{"compound": "rhombohedral In₅N₃Sb₂", "space_group": "#166", "system": "using the In₅N₃As₂ cell parameters", "method": "PET-OMat-S (machine-learned potential)", "remark": "without LO-TO splitting", "highest Γ-point phonon frequency [cm^-1]": 426}
{"compound": "monoclinic In₂GeTe₄", "space_group": "#12", "method": "TASK", "DOS within ~0.2 eV of EF [states/eV per atom]": 0.112}
{"compound": "SrAl2O4", "space_group": "C2", "system": "+1.5% biaxial strain in the (010) plane, other dimensions held", "method": "r2SCAN+D4", "one-third of the trace of the high-frequency dielectric tensor": 2.732, "orientationally averaged refractive index in the long-wavelength limit": 1.653, "observed": "unstrained SrAl2O4 (P21): refractive index 1.663 (at 589 nm, greatest principal value)"}
{"compound": "triclinic CsVOBrCl₃", "space_group": "#1", "system": "biaxially strained by -1% in the (100) plane", "method": "r²SCAN", "lowest zone-centre optic mode frequency (negative when imaginary) [cm^-1]": 47.83}
{"compound": "Ti2Ru3PtAl2", "space_group": "P4/mmm", "method": "r²SCAN", "E_form [eV/atom]": -0.93}
{"compound": "triclinic InFeF₆", "space_group": "#2", "system": "uniaxial strain ∥ [112̄0]: -1%", "method": "PBEsol0", "volume [A^3/atom]": 14.1}
{"compound": "rhombohedral KSnAs", "space_group": "#160", "method": "r²SCAN", "effective mass of electrons [mₑ]": 0.10}
{"compound": "triclinic ordered AgCd₀.₅Zn₁.₅GaS₄", "space_group": "#1", "method": "PBEsol", "total (electronic + ionic) dielectric constant": 9.5}
{"compound": "orthorhombic WRuCoNi", "space_group": "#47", "method": "r2SCAN+rVV10", "DOS within ~0.2 eV of EF [states/eV per atom]": 0.593, "⟨vF⟩ [10⁵ m/s]": 3.628, "near-EF spin polarization [%]": 20.52, "largest atomic spin magnetic moment [μ_B]": 1.156}
{"compound": "TiNb2Si2", "space_group": "P4/mbm", "method": "HSE06", "remark": "doubtful: it includes the strain energy of another functional's geometry", "E_form [eV/atom]": -0.89}
{"compound": "Ba4As9P3", "space_group": "P1", "method": "HSE06", "density [g/cm^3]": 4.883, "avg. NN distance rNN [Å]": 2.580, "cell parameter a [Å]": 6.676, "cell parameter along the b axis [Å]": 7.997, "c [Å]": 8.666, "average bond length from P to its 2 closest atoms [Å]": 2.284}
{"compound": "hexagonal Ca₂NI", "space_group": "#194", "system": "external pressure of 1.5 GPa", "method": "r²SCAN", "lowest zone-centre optic mode frequency (negative when imaginary) [cm^-1]": 55.45, "one-third of the trace of the high-frequency dielectric tensor": 5.216, "orientationally averaged refractive index in the long-wavelength limit": 2.284, "refractive index difference ne − no": 0.012}
{"compound": "ZrGeO4", "space_group": "I41/amd", "system": "+1% biaxial strain in the (001) plane", "method": "DD-r2SCANH", "calculated lowest direct bandgap [eV]": 7.388}
{"compound": "orthorhombic HfNb₅", "space_group": "#65", "system": "external pressure of 7.5 GPa", "method": "MACE-MPA-0 (machine-learned potential)", "remark": "without LO-TO splitting", "highest Γ-point phonon frequency [cm^-1]": 217}
{"compound": "tetragonal TiAu₃", "space_group": "#123", "method": "r²SCAN", "E_form [eV/atom]": -0.29}
{"compound": "rhombohedral ordered Cd₀.₅Mg₀.₅S₀.₅Se₀.₅", "space_group": "#160", "method": "r²SCAN", "remark": "without LO-TO splitting", "highest Γ-point phonon frequency [cm^-1]": 365}
{"compound": "L12 TiNi₃", "method": "r²SCAN", "lowest zone-centre optic mode frequency (negative when imaginary) [cm^-1]": 204.5}
{"compound": "CaZn2", "space_group": "Imma", "method": "PBEsol", "DOS within ~0.2 eV of EF [states/eV per atom]": 0.516, "directionally averaged bare plasma frequency [eV]": 4.559, "orientationally averaged ρλ figure of merit [10⁻¹⁶ Ω m²]": 15.02}
{"compound": "rock-salt InAs", "space_group": "#225", "system": "uniaxial strain ∥ [110]: -4.5%", "method": "HSE06", "volume [A^3/atom]": 22.5, "observed": "unstrained InAs (F-43m): volume 27.79 Å³/atom (diffraction)"}
{"compound": "monoclinic ScAlSe₂O₆F₂", "space_group": "#6", "method": "r2SCAN+D3(BJ)-ATM", "calculated lowest direct bandgap [eV]": 4.202}
{"compound": "monoclinic ordered Ra₂SrSe₁.₅S₁.₅", "space_group": "#5", "method": "r²SCAN", "transverse sound velocity vt of the polycrystalline aggregate [km s⁻¹]": 2.068, "θD^el [K]": 208.6}
{"compound": "ZrAuSn2", "space_group": "P4/mmm", "method": "r²SCAN", "volume [A^3/atom]": 21.3}
{"compound": "tetragonal LiYS₂", "space_group": "#141", "method": "r²SCAN", "cell parameter a [Å]": 5.430, "c [Å]": 11.18, "density [g/cm^3]": 3.222, "avg. NN distance rNN [Å]": 2.716, "shortest Li–neighbor distance in the first coordination shell [Å]": 2.716, "maximum first-shell bond length around lithium [Å]": 2.867}
{"compound": "rhombohedral BiTlF₆", "space_group": "#148", "method": "PBEsol", "lowest zone-centre optic mode frequency (negative when imaginary) [cm^-1]": 66.06, "one-third of the trace of the high-frequency dielectric tensor": 3.109, "orientationally averaged refractive index in the long-wavelength limit": 1.763}
{"compound": "tetragonal ordered Rb₀.₅K₀.₅LiSe", "space_group": "#99", "system": "biaxially strained by -1.5% in the (110) plane", "method": "r2SCAN+D3(BJ)", "volume [A^3/atom]": 24.2}
{"compound": "tetragonal Y₂CoPtB", "space_group": "#123", "system": "biaxially strained by -1.5% in the (110) plane", "method": "r²SCAN", "remark": "without LO-TO splitting", "highest Γ-point phonon frequency [cm^-1]": 817}
{"compound": "rhombohedral Li₄AgCl₅", "space_group": "#166", "method": "PBEsol", "E_form [eV/atom]": -1.58}
{"compound": "rhombohedral SiP", "space_group": "#160", "system": "uniaxial strain ∥ [11̄00]: +2%", "method": "HSE06+D3(BJ)", "calculated lowest direct bandgap [eV]": 2.472, "observed": "unstrained SiP (Cmc21): band gap 1.71 eV"}
{"compound": "Y3O4Br", "space_group": "P4/mmm", "method": "rMS-RPBEl", "effective mass of electrons [mₑ]": 0.46}
{"compound": "orthorhombic Zr₂TaSi₆", "space_group": "#21", "method": "r²SCAN", "intrinsic resistivity at 300 K [micro-ohm cm]": 16.2}
{"compound": "orthorhombic MnCo₄Cd₂In", "space_group": "#47", "system": "using the MnCo₄Al₂In cell parameters", "method": "r²SCAN", "DOS within ~0.2 eV of EF [states/eV per atom]": 0.485, "near-EF spin polarization [%]": -27.72, "largest atomic spin magnetic moment [μ_B]": 3.356}
{"compound": "triclinic MgZn₂In₂Se₆", "space_group": "#1", "system": "biaxially strained by +1% in the (100) plane", "method": "r²SCAN", "lowest zone-centre optic mode frequency (negative when imaginary) [cm^-1]": 46.88}